Formula	Space group	Case	experimental value	Method	Remark	Result
Ti2HfCN2	P3m1, #156	+2% (0001) biaxial strain	-	SevenNet-l3i5 (machine-learned potential)	-	V/N 10.9 Å^3/atom
InGaMgO4	R3m, #160	uniaxial [0001] strain of +1%	-	PBEsol	-	energy difference ΔE with respect to the unstrained lattice 0.567 meV per atom; σ (uniaxial, tension positive) 1.720 GPa
indium trifluoride (InF3)	R-3c, #167	initial space group R32	-	LAK	doubtful: it includes the strain energy of another functional's geometry	ΔE (vs. R-3c phase) -0.03 meV per atom
ordered BaZr0.5Ti0.5O3	Amm2, #38	-1.5% (001) biaxial strain	-	PBEsol	-	V/N 13.5 Å^3/atom
ordered Ta0.6Nb0.4C	I4/mmm, #139	-	-	WC	doubtful: it includes the strain energy of another functional's geometry	E_form -0.66 eV atom⁻¹
Sr2HfTaO6	P4/mmm	-	-	LAK	-	theoretical energy gap 0.00 eV
α-tungsten diphosphide	-	-	-	PBE	-	density of states within about 0.2 eV of the Fermi energy 0.279 states/eV per atom
ScBi2AlO6	R3	+3% biaxial strain in the (0001) plane	-	AM05	-	electron effective mass 0.53 m0
MnSiSb2	P3m1	+3% biaxial strain in the (0001) plane, other dimensions held	-	r2SCAN	-	density of states within about 0.2 eV of the Fermi energy 0.359 states/eV per atom; mean carrier speed at the Fermi energy 5.400 10⁵ m/s; spin polarization around the Fermi energy -20.51 %; highest spin moment of any atom 3.946 Bohr magnetons
Nb2Cr2CN	P4mm, #99	-	-	PBE	doubtful: it includes the strain energy of another functional's geometry	E_form -0.55 eV atom⁻¹
CrPCl	-	freestanding sheet, in-plane uniaxial ε = +3%, ⊥ shortest lattice translation	-	HSEsol	doubtful	conduction band minimum below the vacuum level 5.31 eV
CsCl-type TiOs	-	-	-	PBE	doubtful	mean carrier speed at the Fermi energy 6.421 10⁵ m/s
lead hafnium oxide (PbHfO3)	Pm-3m, #221	lattice fixed to that of PbTiO3	unstrained PbHfO3 (orthorhombic perovskite, Pbam): bulk modulus = 142 GPa	r2SCAN	-	bulk elastic modulus 317 GPa
aluminium arsenide (AlAs)	-	-	static permittivity = 10.06 (zincblende)	PBE	-	static dielectric constant 11.6
W2TeO9	Cmmm, #65	uniaxial [100] strain of -3.6%	-	PBE	-	a-axis length 7.166 Å; cell length b 12.89 Å; lattice parameter c 3.830 Å; volumetric mass density 6.001 g/cm3; average nearest-neighbor distance 1.898 Å; minimum first-shell coordination distance d_min of Te 1.915 Å
Mg2GeSiN4	Pc	+2% uniaxial strain along [100]	-	LDA	-	a-axis length 5.149 Å; cell length b 6.459 Å; lattice parameter c 5.334 Å; volumetric mass density 3.845 g/cm3; average nearest-neighbor distance 1.852 Å; minimum first-shell coordination distance d_min of Si 1.745 Å
Ti4CN	I-4m2, #119	-	-	SevenNet-l3i5 (machine-learned potential)	-	E_form -0.99 eV atom⁻¹
CoPt2NiGe4	Pm	+0.8% uniaxial strain along [100]	-	r2SCAN	-	longest center-to-vertex distance in the Pt coordination polyhedron 3.002 Å; mean strain normal to the load axis -0.311 %
Rh	Fm-3m	-	bulk modulus = 276 GPa (fcc)	SevenNet-0 (machine-learned potential)	-	bulk elastic modulus 253 GPa
In3AlGa2P3As3	P31m	+1% biaxial strain in the (0001) plane	-	r2SCAN+D3(BJ)	-	theoretical E_g^dir 0.285 eV
tetragonal rutile tin(IV) oxide	-	-	volume = 11.91 Å³/atom (diffraction)	LDA	-	V/N 11.7 Å^3/atom
CuSrLaTeO6	F-43m	-	-	r2SCAN	doubtful	density of states within about 0.2 eV of the Fermi energy 0.082 states/eV per atom
zinc-blende germanium carbide	-	-	-	GW (G0W0@PBEsol)	-	theoretical E_g^dir 4.400 eV
In2GaSb3	I-4m2, #119	+3% equibiaxial strain in (001), other strain components zero	-	PET-OMat-S (machine-learned potential)	-	energy difference ΔE with respect to the unstrained lattice 15.20 meV per atom; average in-plane normal stress (+ tensile, − compressive) 2.200 GPa
GeSi6C7	R3m, #160	uniaxial [11-20] strain of +0.5%	-	PET-OMAD-S (machine-learned potential)	-	V/N 10.6 Å^3/atom
Co3Pt3PdZn	P4mm	-	-	MACE-MPA-0 (machine-learned potential)	-	bulk elastic modulus 213 GPa
ordered RuGe0.5Si0.5	P21, #4	-	-	PBE	-	volumetric mass density 9.002 g/cm3; average nearest-neighbor distance 2.428 Å; a-axis length 4.806 Å; cell length b 4.817 Å; lattice parameter c 4.827 Å; angle between the a and c axes of the conventional cell 91.06 degrees
H2CdGeO4	Pm, #6	-	-	LDA	-	V/N 8.6 Å^3/atom
rock-salt LaAs	Fm-3m	-1.2% biaxial strain in the (001) plane	-	PBE	doubtful	density of states within about 0.2 eV of the Fermi energy 0.098 states/eV per atom
diniobium pentoxide (Nb2O5)	P2/m, #10	-	formation enthalpy = -454 kcal/mol (high-temperature form, 298 K)	r2SCAN	-	E_form -2.86 eV atom⁻¹
ordered Hf0.5Ti0.5Cl4	P2, #3	uniaxial [001] strain of +3%	-	PBE+D3(BJ)	-	theoretical E_g^dir 2.395 eV
PtSTe	P3m1, #156	-	-	rev-vdW-DF2	-	density of states within about 0.2 eV of the Fermi energy 0.419 states/eV per atom